DFT results

Task: estimate the r2SCAN+U+rVV10 result for orthorhombic CuGeO3 (Pmma, #51).
Answer: shear modulus 35 GPa and Young's modulus 89 GPa

Task: estimate the r2SCAN+rVV10 result for the (102) surface of CSe2 (I-42d).
Answer: surface energy 0.40 J/m2

Q: What does r2SCAN+rVV10 give for rhombohedral InSe?
A: The volume is 29.4 Å³/atom.

Task: estimate the G0W0@r2SCAN result for Hf2SnO6 (Pbcn, #60) (start: r²SCAN, carriers: holes).
Answer: hole mass by G0W0, in the lightest direction 1.10 mₑ, hole mass by G0W0, in the heaviest direction 7.10 mₑ, assured density-of-states mass of the holes by G0W0 3.45 mₑ, complexity factor of the holes by G0W0 3.1 and assured complexity factor of the holes by G0W0 2.5

Task: estimate the r2SCAN result for AgCrS2 (R3m, #160).
Answer: volume 18.3 Å³/atom
Measurements on it find a volume of 17.93 Å³/atom (4 K, diffraction).

Task: estimate the r2SCAN result for Ni3ZnSi2 (P6/mmm, #191).
Answer: volume 12.9 Å³/atom

Task: estimate the r2SCAN+rVV10 result for In2Ge3SiS2 (P3m1, #156).
Answer: theoretical band gap 0.73 eV

Q: What does r2SCAN give for Rb2W3O9(TeO3) (P31c, #159)?
A: The theoretical least direct gap is 3.23 eV.

Q: What does Boltzmann equation in the hybrid HSE06 give for Hf2Ti3GeO12 (P-1, #2) (temperature: 300)?
A: The mean lattice thermal conductivity at 300 K by the Boltzmann equation in HSE06 is 2.78 W/(m K), the lattice thermal conductivity in its worst direction at 300 K by the Boltzmann equation in HSE06 is 2.28 W/(m K), the ratio of the best direction's lattice thermal conductivity to the worst's at 300 K by the Boltzmann equation in HSE06 is 1.58, the mean width of the phonons, as a share of their frequency, at 300 K by the Boltzmann equation in HSE06 is 2.50 % and the share of the lattice thermal conductivity that is tunnelling between modes at 300 K by the Boltzmann equation in HSE06 is 28.00 %.

Q: What does r2SCAN give for Sr3LaFe2Mo2O12 (P-4, #81)?
A: The theoretical band gap is 0.00 eV.

Task: estimate the r2SCAN with independent particles and HSE06's gap, where absorption reaches 1 per μm result for SbAs9Cl26 (P1, #1) (gap: HSE06, wavelength: 589, thickness: 500).
Answer: photon energy at which absorption reaches 1 per μm 2.25 eV

Q: What does r2SCAN give for Ca2LaIr (Pnma, #62)?
A: The width of the hyperbolic range of photon energy is 0.00 eV, the chroma C* is 4, the lightness L* is 76, the redness a* is 1, the yellowness b* is 3 and the least plasma energy over polarisations is 1.55 eV.